First-principles data

Within G0W0 with the Bethe-Salpeter equation (from r²SCAN), Sc2Ti3O9 (C2/c) (remark: estimated for the indirect exciton, with the direct one at 3.94 eV) is found to have a theoretical optical gap E_opt from G_0W_0 plus the Bethe-Salpeter equation of 3.81 eV.
Within r2SCAN, cubic SrCuO3 (remark: the magnetic order is undecided) is found to have a total magnetic moment per atom of 0.1 Bohr magnetons per atom.
Os2TiAl (P63/mmc, #194) was studied in r2SCAN, where its theoretical band-gap energy equals 0.0 eV.
alpha-zirconium monosilicide (Pnma, #62) was studied in r2SCAN, where its volume per atom equals 18 Å³ per atom. Experimentally, it has a volume of 17.41 Å³/atom (diffraction).
Within r2SCAN, a (01-15)-oriented BiAlSe2 surface (R-3m, #166) is found to have a surface formation energy of 0.3 J m-2.
Within r²SCAN, for the best-conducting or the mean polarisation, Cu7SnS8 (F-43m, #216) is found to have an Epl of the lowest plasmon mode (best-conducting or average polarization) of 2.01 eV.
MnFeGe2 (P21, #4) was studied in r2SCAN, where its volume per atom equals 14 Å³ per atom.
HoBeB4 (Cmmm, #65) was studied in a learned potential, on a structure that the potential relaxed and DFT didn't, where its mean atomic volume of the structure optimised with a machine-learned potential and not with DFT equals 9.26 Å³ per atom, its formation energy from a machine-learning potential on its own relaxed structure without DFT relaxation equals -0.482 eV per atom and its MLIP energy above competing phases (MLIP-relaxed structure, no DFT relaxation) equals 31 meV per atom.
Within HSE06, NiO (Fm-3m) is found to have a maximum phonon frequency ω_max at Γ (HSE06, no NAC) of 382 1/cm, a HSE06 integrated intensity of the strongest infrared band of 1120 km/mol per formula unit, a total IR intensity per unit volume (HSE06) of 61.56 km/mol per Å³, a strongest IR line intensity normalized to the sum of all IR intensities, calculated with HSE06 of 100 % and a position of the strongest IR peak (HSE06) of 382 1/cm. Experimentally, NiO (Fm-3m) has a highest zone-centre phonon of 399 cm⁻¹ (at room temperature, by infrared reflectivity, on a single crystal).
ilmenite-type ZnTiO3 (R-3) was studied in G0W0 with spin-orbit coupling, where its theoretical band-gap energy equals 5.2 eV. Experiment gives ZnTiO3 (R-3) a band gap of 3.1 eV.
GaGe8As (Imm2, #44) (temperature: 300) was studied in r2SCAN, where its lattice thermal conductivity along the most conductive direction at 300 K (BTE, r2SCAN) equals 43.36 W m-1 K-1, its directionally averaged lattice thermal conductivity κl at 300 K for a monoisotopic composition (Peierls–Boltzmann equation, r2SCAN) equals 43.07 W m-1 K-1, its Γ_4ph/Γ_total of heat-carrying phonons at 300 K (r2SCAN, BTE) equals 7.7 %, its mean free path above which phonons carry half of the heat at 300 K (Boltzmann transport, r²SCAN) equals 304.7 nm, its κL along a at 300 K (BTE, r2SCAN) equals 43.36 W m-1 K-1 and its BTE-calculated b-direction phonon thermal conductivity κph at 300 K in r2SCAN equals 35.30 W m-1 K-1.
Within Meep, on r²SCAN+rVV10 with the gap of HSE06, Rb2NaIn3Te6 (Fmmm, #69) is found to have a wire-grid polarisation extinction ratio for 248 nm light of 55.1 dB and an optical transmission through the wire-grid polarizer (WGP) at 248 nm of 40 %.